Relaxed structures from a DFT study of Ag on Si's site in Si2CN4 (Aea2)

They can include metastable forms and reference structures, such as a clean host or a free molecule. Learned potentials proposed many of the starting structures, and made any amorphous part.

A periodic cell (AgC12N48Si23, atomic moments summing to 0.7 μB), relaxed in r2SCAN with forces of up to 0.24 eV/Å left:
84
Lattice="10.9346 0 0 5.4673 -6.963 -7.2743 5.4673 6.963 -7.2743" pbc="T T T"
C 16.374 0.001 -14.338
C 10.78 -0.11 -13.71
N 10.687 1.004 -13.205
N 13.763 -1.181 -11.98
C 19.075 -0.022 -11.862
N 19.377 -1.191 -11.84
C 13.667 0.013 -11.845
N 18.745 1.135 -11.823
N 13.559 1.201 -11.652
Si 7.707 -4.144 -9.73
Si 13.19 -4.12 -9.717
Si 10.461 -2.813 -9.732
Si 15.889 -2.731 -9.725
Si 11.511 2.837 -9.718
Si 16.945 2.886 -9.719
Si 8.757 4.116 -9.72
Si 14.232 4.189 -9.697
N 10.81 -1.182 -9.472
N 16.188 -1.091 -9.461
C 10.976 0.013 -9.504
C 16.34 0.102 -9.479
N 11.138 1.207 -9.468
N 16.47 1.299 -9.433
N 17.132 -3.705 -9.116
N 11.671 -3.778 -8.968
N 8.957 -3.21 -8.989
N 14.378 -3.124 -8.975
N 7.535 3.169 -8.96
N 13.028 3.191 -8.959
N 10.278 3.792 -8.967
N 15.766 3.89 -8.951
Ag 5.831 -4.658 -7.386
Si 11.499 -4.158 -7.298
Si 8.764 -2.858 -7.318
Si 14.193 -2.781 -7.293
Si 7.697 2.766 -7.298
Si 13.165 2.835 -7.282
Si 10.424 4.136 -7.29
Si 15.919 4.133 -7.26
N 11.052 -5.765 -7.066
C 8.169 -0.071 -7.08
C 13.612 0.01 -7.05
N 8.072 1.131 -7.074
N 8.258 -1.276 -7.028
N 13.641 -1.196 -7.048
N 13.556 1.214 -6.992
N 10.748 5.77 -7.006
N 5.411 5.728 -6.881
N 10.294 -3.151 -6.555
N 8.912 3.742 -6.554
N 7.765 -4.01 -6.529
N 13.018 -3.828 -6.549
N 15.713 -2.96 -6.543
N 6.18 3.106 -6.546
N 11.653 3.192 -6.533
N 14.39 3.796 -6.542
Si 13.14 -4.17 -4.861
Si 4.95 -2.829 -4.858
Si 10.424 -2.771 -4.87
Si 6.052 2.79 -4.86
Si 14.253 4.15 -4.868
Si 8.749 4.165 -4.894
Si 7.73 -4.162 -4.818
Si 11.486 2.865 -4.847
N 10.761 -1.132 -4.658
C 5.45 -0.012 -4.568
C 10.911 0.063 -4.643
N 5.714 1.164 -4.562
N 11.046 1.259 -4.568
N 5.166 -1.182 -4.501
N 6.219 -3.723 -4.11
N 11.652 -3.702 -4.113
N 3.463 -3.278 -4.095
N 8.93 -3.144 -4.092
N 13.048 3.147 -4.144
N 7.565 3.174 -4.123
N 4.836 3.774 -4.131
N 10.278 3.889 -4.143
N 2.906 -1.206 -2.24
N 8.312 -1.167 -2.172
C 2.705 -0.019 -2.204
C 8.232 0.035 -2.184
N 2.477 1.167 -2.108
N 8.151 1.237 -2.13

A periodic cell (AgC12N48Si23, charge -1), relaxed in r2SCAN with forces of up to 0.18 eV/Å left:
84
Lattice="10.9346 0 0 5.4673 -6.963 -7.2743 5.4673 6.963 -7.2743" pbc="T T T"
C 16.468 0.037 -14.339
N 13.299 1.241 -11.972
N 19.267 -1.18 -11.9
C 19.164 0.023 -11.902
C 13.661 0.089 -11.923
N 14.01 -1.065 -11.828
N 19.052 1.221 -11.835
Si 7.799 -4.218 -9.772
Si 13.185 -4.116 -9.73
Si 15.989 -2.955 -9.678
Si 10.456 -2.764 -9.725
Si 16.961 2.724 -9.697
Si 11.48 2.896 -9.709
Si 14.252 4.157 -9.698
Si 8.711 4.144 -9.643
N 10.811 -1.131 -9.485
C 10.961 0.064 -9.509
N 11.11 1.261 -9.481
N 16.43 -1.326 -9.361
C 16.508 -0.123 -9.431
N 16.587 1.089 -9.444
N 17.167 -4.078 -9.212
N 11.683 -3.717 -8.96
N 8.944 -3.156 -8.999
N 13 3.225 -8.957
N 15.754 3.721 -8.96
N 14.447 -3.252 -8.938
N 7.538 3.101 -8.93
N 10.256 3.828 -8.931
N 15.347 -5.899 -7.366
Si 11.505 -4.096 -7.287
Si 8.781 -2.754 -7.333
Si 14.221 -2.773 -7.28
N 13.595 -1.18 -7.287
Si 13.164 2.838 -7.288
Si 15.909 4.148 -7.303
Si 10.448 4.189 -7.265
Ag 5.942 -4.579 -7.151
N 8.545 -1.085 -7.175
C 13.588 0.019 -7.177
Si 7.718 2.853 -7.238
C 15.804 6.908 -7.226
N 11.112 -5.726 -7.055
C 8.316 0.085 -7.036
N 13.565 1.22 -7.031
N 5.29 5.778 -6.991
N 10.894 5.799 -7.016
N 8.107 1.261 -6.842
N 14.393 3.803 -6.565
N 13.002 -3.754 -6.515
N 7.611 -3.636 -6.516
N 10.289 -3.129 -6.541
N 6.204 3.238 -6.527
N 11.65 3.188 -6.537
N 8.918 3.885 -6.526
N 15.655 -2.85 -6.428
Si 7.646 -4.027 -4.876
Si 11.524 2.812 -4.856
Si 6.056 2.904 -4.855
Si 14.243 4.175 -4.896
Si 13.175 -4.123 -4.845
Si 10.442 -2.834 -4.846
Si 4.888 -2.664 -4.79
Si 8.814 4.242 -4.84
N 11.142 1.172 -4.664
C 10.996 -0.022 -4.628
N 5.702 1.278 -4.623
N 10.849 -1.22 -4.54
C 5.435 0.112 -4.49
N 5.162 -1.049 -4.295
N 13.085 3.136 -4.179
N 11.633 -3.847 -4.1
N 6.157 -3.634 -4.086
N 8.928 -3.183 -4.089
N 7.558 3.312 -4.11
N 10.312 3.799 -4.12
N 4.827 3.86 -4.129
N 3.398 -3.137 -4.034
N 7.909 1.166 -2.397
C 8.206 0.006 -2.285
N 2.96 1.168 -2.318
C 2.869 -0.029 -2.194
N 8.485 -1.164 -2.144
N 2.79 -1.223 -2.008

A periodic cell (AgC12N48Si23, charge -2, atomic moments summing to 0.8 μB), relaxed in r2SCAN with forces of up to 0.16 eV/Å left:
84
Lattice="10.9346 0 0 5.4673 -6.963 -7.2743 5.4673 6.963 -7.2743" pbc="T T T"
C 21.285 -0.182 -14.356
C 16.424 0.056 -14.346
N 19.358 -1.182 -11.924
N 13.934 -1.115 -11.868
C 19.155 0.007 -11.906
C 13.672 0.064 -11.823
N 18.929 1.187 -11.806
N 13.409 1.237 -11.71
Si 7.749 -4.217 -9.768
Si 13.193 -4.114 -9.711
Si 15.979 -2.954 -9.679
Si 10.434 -2.791 -9.717
Si 16.96 2.729 -9.711
Si 11.484 2.883 -9.725
Si 8.715 4.12 -9.665
Si 14.264 4.161 -9.687
N 10.741 -1.137 -9.504
C 16.49 -0.112 -9.46
C 10.937 0.052 -9.508
N 16.571 1.099 -9.472
N 11.123 1.244 -9.46
N 16.407 -1.312 -9.397
N 17.133 -4.063 -9.201
N 11.684 -3.714 -8.957
N 8.933 -3.202 -8.984
N 12.995 3.236 -8.96
N 15.76 3.707 -8.953
N 14.437 -3.228 -8.94
N 7.539 3.087 -8.937
N 10.255 3.807 -8.936
N 13.485 -1.177 -7.353
Si 11.517 -4.077 -7.278
Si 8.751 -2.86 -7.299
Si 14.23 -2.737 -7.278
Si 7.726 2.784 -7.253
Si 13.163 2.843 -7.291
Si 15.945 4.107 -7.287
Si 10.426 4.189 -7.273
C 13.514 0.018 -7.207
N 15.259 -6.076 -7.13
N 11.107 -5.711 -7.052
Ag 5.888 -4.697 -7.14
N 8.374 -1.208 -7.086
C 8.28 -0.011 -7.047
N 13.523 1.218 -7.026
N 5.464 5.688 -6.953
N 10.802 5.822 -7.037
N 8.202 1.195 -6.943
N 14.408 3.782 -6.565
N 7.676 -3.854 -6.508
N 13.021 -3.755 -6.519
N 10.31 -3.098 -6.541
N 15.666 -2.749 -6.459
N 6.198 3.1 -6.536
N 11.657 3.233 -6.538
N 8.906 3.833 -6.532
Si 7.67 -4.082 -4.857
Si 13.165 -4.137 -4.853
Si 11.524 2.846 -4.856
Si 14.271 4.154 -4.898
Si 10.435 -2.804 -4.847
Si 4.896 -2.684 -4.826
Si 6.067 2.833 -4.85
Si 8.791 4.21 -4.85
N 11.132 1.203 -4.689
C 10.987 0.009 -4.637
N 10.841 -1.187 -4.537
N 5.742 1.214 -4.549
C 5.457 0.052 -4.404
N 5.176 -1.103 -4.196
N 13.081 3.158 -4.181
N 11.633 -3.809 -4.105
N 6.16 -3.666 -4.107
N 8.92 -3.143 -4.087
N 7.564 3.254 -4.106
N 4.842 3.802 -4.121
N 10.299 3.815 -4.131
N 3.416 -3.193 -4.048
N 2.893 1.148 -2.365
N 7.946 1.172 -2.316
C 2.832 -0.049 -2.233
C 8.24 0.01 -2.218
N 2.782 -1.248 -2.052
N 8.513 -1.163 -2.096

A periodic cell (AgC12N48Si23, charge +3, atomic moments summing to 1.5 μB), relaxed in r2SCAN with forces of up to 0.23 eV/Å left:
84
Lattice="10.9346 0 0 5.4673 -6.963 -7.2743 5.4673 6.963 -7.2743" pbc="T T T"
C 16.31 0.061 -14.293
N 19.3 -1.241 -11.918
C 19.119 -0.048 -11.943
N 18.945 1.146 -11.922
N 13.617 -1.239 -11.839
C 13.68 -0.041 -11.773
N 13.709 1.173 -11.703
Si 15.677 -2.62 -9.755
Si 8.789 4.176 -9.805
Si 13.073 -4.188 -9.716
Si 10.36 -2.845 -9.729
Si 11.464 2.793 -9.724
Si 16.987 2.887 -9.735
Si 7.582 -4.126 -9.611
Si 14.21 4.174 -9.627
N 10.685 -1.209 -9.476
C 10.884 -0.017 -9.496
C 16.416 0.09 -9.454
N 11.083 1.173 -9.459
N 16.758 1.232 -9.494
N 16.075 -1.068 -9.345
N 11.564 -3.814 -8.963
N 14.214 -3.086 -9.022
N 12.966 3.168 -8.955
N 7.541 3.309 -8.984
N 10.265 3.817 -8.995
N 8.842 -3.195 -8.925
N 15.716 3.729 -8.919
N 16.903 -3.576 -8.795
N 5.821 -3.69 -7.506
Si 14.103 -2.766 -7.359
Si 11.465 -4.14 -7.277
Si 8.818 -2.747 -7.266
Si 7.693 2.816 -7.335
Si 13.04 2.775 -7.278
Si 10.367 4.195 -7.303
N 8.157 1.19 -7.191
Si 15.811 3.89 -7.239
C 8.187 -0.006 -7.099
N 10.666 5.836 -7.069
N 8.212 -1.216 -6.973
C 13.577 -0.029 -6.987
N 13.232 1.117 -7.025
Ag 7.042 -5.749 -6.922
N 10.975 -5.704 -6.906
N 13.917 -1.188 -6.882
N 5.281 5.583 -6.937
C 5.843 6.597 -6.903
N 15.775 -3.241 -6.772
N 13.022 -3.826 -6.575
N 10.348 -3.031 -6.532
N 6.158 3.026 -6.538
N 11.574 3.25 -6.506
N 14.313 3.619 -6.474
N 8.846 3.819 -6.547
N 7.919 -3.95 -6.42
Si 13.17 -4.179 -4.893
Si 5.045 -2.927 -4.947
N 5.491 -1.318 -4.895
Si 5.97 2.691 -4.85
Si 8.637 4.118 -4.873
Si 10.466 -2.719 -4.828
Si 11.376 2.887 -4.833
Si 14.151 4.077 -4.813
Si 7.831 -4.16 -4.715
C 5.537 -0.12 -4.748
C 10.866 0.099 -4.572
N 5.589 1.069 -4.559
N 10.828 -1.104 -4.544
N 10.899 1.304 -4.523
N 6.227 -3.878 -4.159
N 3.519 -3.233 -4.203
N 11.685 -3.711 -4.128
N 7.482 3.079 -4.124
N 4.744 3.68 -4.112
N 10.182 3.908 -4.117
N 8.965 -3.099 -4.029
N 12.871 3.19 -4.001
N 2.981 -1.089 -2.431
C 2.626 0.035 -2.235
C 8.228 0.009 -2.067
N 8.054 1.202 -2.058
N 8.418 -1.18 -1.996
N 2.236 1.174 -1.946

A periodic cell (AgC24N96Si47, charge -3), relaxed in r2SCAN:
168
Lattice="0 -13.9259 0 0 0 -14.5487 10.9346 -6.963 -7.2743" pbc="T T T"
N 10.136 -16.692 -21.035
C 10.781 -7.287 -20.913
N 10.569 -20.238 -20.243
Si 7.649 -18.123 -19.404
Si 10.349 -16.692 -19.414
Si 8.762 -9.808 -19.423
C 8.098 -7.024 -19.155
N 8.331 -8.21 -19.116
N 7.777 -5.864 -19.112
C 10.883 -13.943 -18.913
N 10.571 -15.095 -18.761
N 7.556 -10.803 -18.669
N 10.274 -10.17 -18.671
N 8.874 -17.229 -18.604
Si 8.707 -16.816 -16.966
Si 7.708 -11.156 -16.994
Si 4.949 -9.839 -16.979
Si 10.421 -9.766 -17.007
Si 5.974 -4.185 -16.973
N 10.764 -8.131 -16.765
C 5.459 -7.008 -16.751
N 8.252 -15.195 -16.678
C 8.18 -13.992 -16.737
N 8.099 -12.785 -16.731
N 5.361 -8.208 -16.723
N 5.557 -5.804 -16.721
N 3.446 -10.209 -16.258
N 7.488 -17.785 -16.207
N 10.23 -17.123 -16.213
N 6.197 -10.799 -16.244
N 8.917 -10.168 -16.241
N 4.767 -3.208 -16.221
Si 4.907 -16.752 -14.552
Si 10.386 -16.757 -14.551
Si 6.04 -11.11 -14.555
Si 3.259 -9.904 -14.553
Si 8.765 -9.8 -14.567
Si 7.641 -18.091 -14.53
Ag 0.172 -11.884 -14.541
Si 2.231 -4.25 -14.539
N 2.923 -8.225 -14.37
N 5.289 -15.123 -14.302
N 10.717 -15.108 -14.301
C 5.479 -13.932 -14.315
C 10.915 -13.921 -14.338
N 5.685 -12.745 -14.268
N 8.378 -8.173 -14.32
C 2.823 -7.032 -14.345
C 8.19 -6.982 -14.301
N 2.762 -5.82 -14.263
N 0.103 -1.369 -14.283
N 8 -5.794 -14.219
N 6.129 -17.713 -13.793
N 8.867 -17.12 -13.809
N 2.226 -10.901 -13.783
N 7.571 -10.778 -13.812
N 4.875 -10.091 -13.844
N 10.276 -10.135 -13.804
N 0.688 -3.997 -13.813
N 3.396 -3.182 -13.806
Si 2.194 -11.094 -12.167
Si 4.945 -9.776 -12.158
Si 8.727 -16.749 -12.128
Si 7.704 -11.097 -12.125
Si 10.44 -9.784 -12.119
Si 0.558 -4.217 -12.117
Si 5.977 -4.13 -12.114
Si 3.244 -2.768 -12.141
N 2.893 -15.078 -11.883
N 8.314 -15.117 -11.909
C 8.202 -13.918 -11.893
N 10.857 -8.173 -11.855
N 5.341 -8.145 -11.868
C 5.462 -6.947 -11.881
C 2.707 -13.882 -11.792
N 8.085 -12.717 -11.825
N 5.587 -5.746 -11.825
N 0.264 -5.812 -11.695
N 2.549 -12.702 -11.619
N 7.498 -17.707 -11.38
N 10.236 -17.087 -11.413
N 6.185 -10.731 -11.396
N 0.702 -10.644 -11.382
N 3.457 -10.129 -11.372
N 8.915 -10.117 -11.381
N 2.059 -3.764 -11.376
N 4.767 -3.143 -11.384
Si 7.665 -18.06 -9.696
Si 10.45 -16.89 -9.674
Si 4.928 -16.714 -9.71
Si 0.542 -11.065 -9.743
Si 6.026 -11.076 -9.72
Si 3.291 -9.767 -9.72
Si 8.79 -9.783 -9.69
Si 2.218 -4.122 -9.708
N 5.247 -15.075 -9.467
C 0.008 -13.897 -9.515
C 5.463 -13.891 -9.481
C 8.216 -6.967 -9.465
C 2.772 -6.935 -9.456
N 7.937 -5.795 -9.474
N 10.838 -15.232 -9.434
N 0.185 -12.708 -9.446
N 5.675 -12.705 -9.434
N 2.95 -8.126 -9.43
N 8.47 -8.147 -9.415
N 2.602 -5.74 -9.413
N 6.144 -17.67 -8.955
N 8.884 -17.132 -8.961
N 2.05 -10.698 -8.957
N 7.536 -10.724 -8.966
N 4.81 -10.119 -8.962
N 0.705 -3.757 -8.958
N 10.273 -10.233 -8.95
N 3.422 -3.147 -8.945
Si 8.705 -16.679 -7.278
N 7.902 -15.133 -7.323
Si 2.206 -11.067 -7.29
Si 7.702 -11.12 -7.294
Si 10.479 -9.854 -7.265
Si 4.973 -9.766 -7.291
Si 0.548 -4.137 -7.292
Si 5.993 -4.116 -7.278
Si 3.265 -2.796 -7.27
C 7.99 -13.94 -7.19
C 2.726 -13.901 -7.054
C 5.452 -6.939 -7.069
N 5.532 -5.737 -7.07
N 2.864 -15.1 -7.002
N 2.587 -12.705 -7.05
N 8.057 -12.739 -7.014
N 5.358 -8.142 -7.015
N 0.174 -5.766 -7.044
N 3.455 -10.12 -6.559
N 7.501 -17.739 -6.524
N 0.698 -10.716 -6.53
N 6.185 -10.738 -6.544
N 8.921 -10.172 -6.541
N 2.056 -3.783 -6.531
N 4.776 -3.145 -6.517
Si 6.039 -11.118 -4.874
Si 3.312 -9.807 -4.873
Si 2.21 -4.165 -4.858
Si 4.923 -16.75 -4.83
Si 0.551 -11.084 -4.836
C 0.041 -13.932 -4.653
N 0.163 -12.737 -4.691
N 5.649 -12.746 -4.652
C 5.457 -13.934 -4.621
N 2.959 -8.171 -4.598
C 2.777 -6.982 -4.639
N 2.603 -5.789 -4.63
N 5.257 -15.119 -4.536
N 2.113 -10.785 -4.176
N 6.134 -17.712 -4.089
N 4.829 -10.156 -4.123
N 0.692 -3.838 -4.109
N 3.41 -3.2 -4.092
Si 2.207 -11.185 -2.466
N 2.789 -12.797 -2.376
Si 0.536 -4.249 -2.43
Si 3.235 -2.867 -2.405
C 2.798 -13.991 -2.256
C 0.037 -7.078 -2.204
N 0.163 -5.87 -2.212
N 2.837 -15.194 -2.105
N 0.664 -11.008 -1.927
N 2.057 -3.896 -1.678

A periodic cell (AgC24N96Si47, charge +1), relaxed in r2SCAN:
168
Lattice="0 -13.9259 0 0 0 -14.5487 10.9346 -6.963 -7.2743" pbc="T T T"
N 10.73 -8.376 -21.484
N 10.283 -17.16 -21.355
Si 7.694 -18.139 -19.48
Si 10.548 -16.907 -19.518
N 10.912 -15.264 -19.459
Si 8.737 -9.885 -19.372
N 7.997 -5.859 -19.25
N 8.422 -8.233 -19.194
C 8.208 -7.047 -19.241
N 9.002 -17.223 -18.795
N 10.259 -10.275 -18.658
N 7.491 -10.781 -18.596
Si 8.799 -16.751 -17.117
N 8.458 -15.096 -17.026
Si 10.418 -9.811 -17
Si 6.013 -4.085 -17.034
Si 7.654 -11.117 -16.915
Si 4.907 -9.731 -16.895
C 8.213 -13.928 -16.843
N 10.78 -8.167 -16.849
N 5.61 -5.704 -16.755
C 5.414 -6.895 -16.724
N 7.97 -12.764 -16.627
N 5.207 -8.082 -16.641
N 7.546 -17.654 -16.321
N 10.279 -17.098 -16.292
N 4.817 -16.989 -16.286
N 6.158 -10.679 -16.163
N 8.913 -10.153 -16.217
N 3.397 -10.142 -16.119
Si 7.666 -18.006 -14.637
Si 10.408 -16.694 -14.615
Si 4.922 -16.629 -14.6
Si 8.771 -9.727 -14.551
Si 2.273 -4.193 -14.596
Si 6.044 -10.991 -14.469
N 10.758 -15.056 -14.404
Si 3.346 -9.828 -14.396
C 8.184 -6.904 -14.374
N 2.697 -5.823 -14.442
N 5.178 -14.98 -14.329
C 10.925 -13.864 -14.344
C 5.399 -13.792 -14.276
N 8.391 -8.092 -14.343
C 2.729 -7.03 -14.326
N 7.973 -5.716 -14.349
Ag 1.451 -12.721 -14.168
N 5.596 -12.605 -14.167
N 2.744 -8.231 -14.172
C 0.353 -0.393 -14.136
N 6.163 -17.581 -13.884
N 8.884 -17.049 -13.882
N 7.593 -10.712 -13.764
N 10.292 -10.052 -13.8
N 4.96 -9.869 -13.752
N 0.726 -3.955 -13.813
N 3.424 -3.159 -13.83
N 2.56 -11.054 -13.605
Si 8.659 -16.682 -12.224
Si 5.962 -4.066 -12.225
Si 3.241 -2.797 -12.151
Si 7.718 -11.049 -12.086
Si 10.429 -9.686 -12.128
Si 0.57 -4.275 -12.114
N 8.224 -15.073 -11.963
Si 2.429 -11.172 -11.971
Si 5.014 -9.649 -12.04
C 0.107 -7.11 -12.038
N 5.519 -5.675 -12.026
C 10.893 -20.78 -11.865
N 2.797 -15.118 -11.868
C 8.161 -13.868 -11.906
N 10.787 -8.053 -11.866
C 5.457 -6.866 -11.861
N 0.238 -5.922 -11.858
N 8.098 -12.671 -11.781
C 2.811 -13.93 -11.638
N 5.392 -8.049 -11.63
N 7.484 -17.699 -11.47
N 10.18 -16.971 -11.432
N 2.792 -12.75 -11.365
N 0.799 -10.839 -11.399
N 2.07 -3.831 -11.395
N 4.779 -3.091 -11.429
N 6.207 -10.68 -11.334
N 8.93 -10.067 -11.347
N 3.516 -10.039 -11.258
Si 7.601 -18.085 -9.806
Si 10.197 -16.541 -9.796
Si 4.933 -16.698 -9.747
Si 0.58 -11.137 -9.705
Si 6.003 -11.068 -9.672
Si 8.746 -9.764 -9.663
Si 2.224 -4.13 -9.703
Si 3.305 -9.725 -9.599
C 5.496 -13.896 -9.467
C 10.909 -13.813 -9.493
C 8.241 -6.95 -9.463
N 8.06 -5.758 -9.525
C 0.015 -0.013 -9.499
N 5.367 -15.097 -9.429
N 10.535 -14.96 -9.424
N 0.176 -12.747 -9.373
N 5.64 -12.701 -9.44
C 2.774 -6.929 -9.354
N 2.625 -5.735 -9.394
N 8.445 -8.132 -9.333
N 2.923 -8.12 -9.244
N 8.745 -17.024 -9.06
N 6.105 -17.749 -9.029
N 0.709 -3.777 -8.954
N 3.418 -3.108 -8.995
N 2.066 -10.728 -8.915
N 7.518 -10.723 -8.912
N 10.257 -10.198 -8.935
N 4.807 -10.12 -8.855
Si 8.626 -16.725 -7.392
Si 7.597 -11.149 -7.253
Si 5.98 -4.174 -7.35
Si 0.55 -4.099 -7.272
Si 3.29 -2.773 -7.312
Si 2.185 -11.081 -7.234
Si 10.377 -10.053 -7.249
Si 4.918 -9.776 -7.183
N 7.862 -12.805 -7.063
N 5.607 -5.784 -7.069
N 2.946 -15.076 -7.017
C 8.12 -13.972 -7.025
C 2.727 -13.892 -7.005
C 5.443 -6.975 -6.997
N 0.15 -5.71 -6.95
N 8.383 -15.149 -6.925
N 2.506 -12.709 -6.923
N 5.28 -8.16 -6.859
N 7.529 -17.773 -6.614
N 2.079 -3.742 -6.556
N 4.813 -3.163 -6.586
N 0.67 -10.674 -6.511
N 6.134 -10.746 -6.451
N 8.887 -10.322 -6.483
N 3.397 -10.138 -6.443
Si 4.987 -16.718 -4.915
Si 2.241 -4.081 -4.883
Si 5.956 -11.091 -4.772
Si 0.48 -11.011 -4.837
Si 3.228 -9.73 -4.776
N 5.386 -15.101 -4.662
C 5.459 -13.901 -4.61
C 2.728 -6.902 -4.595
N 2.587 -5.706 -4.59
N 5.526 -12.701 -4.498
N 0.06 -12.615 -4.518
N 2.864 -8.099 -4.538
N 6.205 -17.692 -4.172
N 0.735 -3.676 -4.122
N 3.47 -3.12 -4.148
N 1.953 -10.637 -3.986
N 4.742 -10.104 -4.024
Si 0.604 -4.063 -2.464
Si 3.303 -2.729 -2.484
N 2.914 -14.997 -2.3
Si 2.128 -11.014 -2.317
C 2.594 -13.842 -2.232
N 0.344 -5.713 -2.215
N 2.229 -12.688 -2.077
N 2.092 -3.682 -1.693
N 0.486 -10.485 -1.568
N 0.351 -10.63 -0.268

A periodic cell (AgC24N96Si47, charge -2, atomic moments summing to 0.8 μB), relaxed in r2SCAN:
168
Lattice="0 -13.9259 0 0 0 -14.5487 10.9346 -6.963 -7.2743" pbc="T T T"
N 10.159 -16.786 -21.044
C 10.809 -7.206 -20.946
N 10.674 -20.08 -20.366
Si 7.652 -18.108 -19.406
Si 10.358 -16.714 -19.411
Si 8.766 -9.796 -19.419
C 8.135 -7.002 -19.157
N 8.405 -8.179 -19.127
N 7.816 -5.843 -19.117
C 10.892 -13.948 -18.974
N 10.587 -15.103 -18.831
N 7.545 -10.768 -18.669
N 10.274 -10.176 -18.669
N 8.876 -17.207 -18.609
Si 8.712 -16.795 -16.967
Si 7.707 -11.141 -16.997
Si 4.958 -9.824 -16.976
Si 10.425 -9.773 -17.002
Si 5.987 -4.176 -16.975
C 8.195 -13.974 -16.752
N 8.122 -12.767 -16.77
N 10.775 -8.14 -16.761
N 8.263 -15.177 -16.673
N 5.352 -8.198 -16.705
C 5.469 -6.999 -16.742
N 5.587 -5.799 -16.718
N 7.499 -17.768 -16.21
N 10.237 -17.112 -16.219
N 6.192 -10.798 -16.242
N 3.453 -10.198 -16.247
N 8.917 -10.159 -16.24
N 4.775 -3.208 -16.222
Si 10.395 -16.752 -14.553
Ag 0.306 -11.764 -14.597
Si 6.035 -11.125 -14.555
Si 8.756 -9.798 -14.565
Si 2.221 -4.251 -14.55
Si 7.658 -18.091 -14.535
Si 4.919 -16.769 -14.55
Si 3.264 -9.915 -14.546
N 5.288 -15.139 -14.286
N 10.744 -15.113 -14.293
C 5.475 -13.948 -14.314
C 10.924 -13.922 -14.329
N 5.673 -12.758 -14.283
N 2.874 -8.263 -14.303
N 8.363 -8.176 -14.298
C 2.763 -7.066 -14.33
C 8.199 -6.981 -14.301
N 2.672 -5.856 -14.3
N 8.035 -5.789 -14.239
N 0.053 -1.323 -14.248
N 6.144 -17.727 -13.793
N 8.877 -17.111 -13.805
N 2.25 -10.982 -13.785
N 7.561 -10.783 -13.81
N 4.861 -10.109 -13.835
N 10.271 -10.133 -13.806
N 0.69 -3.946 -13.815
N 3.408 -3.222 -13.808
Si 4.947 -9.788 -12.151
Si 8.735 -16.748 -12.126
Si 2.204 -11.137 -12.138
Si 7.699 -11.103 -12.124
Si 10.43 -9.778 -12.126
Si 0.557 -4.209 -12.122
Si 5.99 -4.144 -12.114
Si 3.256 -2.8 -12.145
N 2.892 -15.103 -11.919
N 8.339 -15.12 -11.882
C 8.209 -13.923 -11.888
N 5.329 -8.157 -11.863
N 10.82 -8.158 -11.868
C 5.47 -6.962 -11.879
C 2.718 -13.911 -11.79
N 8.075 -12.724 -11.836
N 0.265 -5.816 -11.752
N 5.613 -5.764 -11.828
N 2.559 -12.733 -11.59
N 7.509 -17.71 -11.378
N 10.248 -17.085 -11.401
N 0.707 -10.668 -11.385
N 6.181 -10.741 -11.389
N 3.45 -10.145 -11.381
N 8.912 -10.123 -11.381
N 2.059 -3.776 -11.378
N 4.775 -3.161 -11.384
Si 7.673 -18.053 -9.695
Si 10.43 -16.813 -9.683
Si 4.933 -16.722 -9.712
Si 0.539 -11.075 -9.736
Si 6.028 -11.087 -9.713
Si 3.284 -9.778 -9.724
Si 8.776 -9.774 -9.695
Si 2.218 -4.135 -9.708
N 5.256 -15.084 -9.478
C 0.007 -13.904 -9.508
C 5.473 -13.9 -9.477
C 8.213 -6.958 -9.464
C 2.765 -6.95 -9.466
N 10.808 -15.17 -9.439
N 0.168 -12.712 -9.449
N 5.687 -12.715 -9.416
N 2.938 -8.141 -9.441
N 8.425 -8.145 -9.426
N 2.599 -5.755 -9.424
N 7.994 -5.773 -9.449
N 6.152 -17.677 -8.956
N 8.889 -17.112 -8.958
N 2.05 -10.716 -8.958
N 7.538 -10.726 -8.96
N 10.278 -10.171 -8.953
N 4.803 -10.129 -8.966
N 0.707 -3.767 -8.957
N 3.426 -3.162 -8.951
Si 8.71 -16.685 -7.272
N 7.98 -15.12 -7.261
Si 2.207 -11.08 -7.289
Si 7.699 -11.107 -7.287
Si 4.961 -9.768 -7.295
Si 10.465 -9.833 -7.267
Si 0.546 -4.14 -7.287
Si 5.996 -4.119 -7.279
Si 3.267 -2.802 -7.277
C 2.728 -13.908 -7.054
C 8.034 -13.924 -7.148
C 5.449 -6.941 -7.072
N 5.561 -5.742 -7.062
N 2.871 -15.106 -7.012
N 2.584 -12.713 -7.037
N 8.065 -12.721 -6.99
N 5.328 -8.141 -7.028
N 0.168 -5.766 -7.031
N 3.448 -10.126 -6.551
N 7.504 -17.729 -6.527
N 0.696 -10.729 -6.531
N 6.182 -10.727 -6.543
N 8.92 -10.151 -6.542
N 2.057 -3.784 -6.531
N 4.777 -3.15 -6.522
Si 6.03 -11.106 -4.872
Si 3.301 -9.793 -4.869
Si 2.21 -4.153 -4.856
Si 4.931 -16.742 -4.838
Si 0.55 -11.087 -4.845
N 5.28 -15.113 -4.559
C 0.027 -13.921 -4.638
C 5.463 -13.923 -4.625
N 0.166 -12.727 -4.635
N 5.639 -12.731 -4.633
N 2.93 -8.164 -4.598
C 2.759 -6.972 -4.631
N 2.589 -5.779 -4.61
N 2.101 -10.777 -4.16
N 6.141 -17.706 -4.093
N 4.818 -10.142 -4.118
N 0.696 -3.807 -4.107
N 3.416 -3.187 -4.097
Si 2.224 -11.152 -2.464
Si 0.536 -4.198 -2.43
Si 3.251 -2.859 -2.411
N 2.702 -12.78 -2.297
C 2.773 -13.977 -2.231
C 0.003 -7.014 -2.202
N 0.122 -5.809 -2.196
N 2.852 -15.179 -2.115
N 0.69 -10.886 -1.871
N 2.061 -3.873 -1.682
